First-principles data

Ni5V in C2/m, monoclinic, +0.5% uniaxial strain along [001]; optB86b-vdW; calculated energy gap: 0.00 eV
FeMn2Ti3 in P4/mmm, tetragonal; DFT-PBEsol; atomic volume: 12.6 A^3/atom
Cl4I2InNa3 in P-1, triclinic, +2% biaxial strain in the (001) plane; DFT-HSE06; unit cell dimension a: 7.392 angstrom; lattice constant b: 7.448 angstrom; unit-cell parameter c: 7.360 angstrom; ρ: 3.125 g/cm³; ⟨d_NN⟩: 2.715 angstrom; shortest Cl–X distance (X in the first shell): 2.577 angstrom
Ba3Lu4O9 in R3, rhombohedral, -1.2% biaxial strain in the (10-10) plane; DFT-HSE06; calculated direct band gap: 5.049 eV; vs lab value: unstrained Ba3Lu4O9 (R3): band gap = 5.64 eV (powder, diffuse reflectance)
CrV5 in Cmmm, orthorhombic; LDA (VWN); average DOS within approximately ±0.4 eV of the Fermi level: 1.422 states/eV per atom
ordered HgSe0.25Te0.75 in Pm, monoclinic; PBEsol+D3; calculated energy gap: 0.00 eV
ordered In0.4Al0.6P0.6As0.4 in R3m, rhombohedral; DFT-HSE06; calculated direct band gap: 1.833 eV
AuGaLaZn2 in F222, orthorhombic; SevenNet-0 (machine-learned potential); maximum phonon frequency at Γ (simulation cell): 197.3 cm⁻¹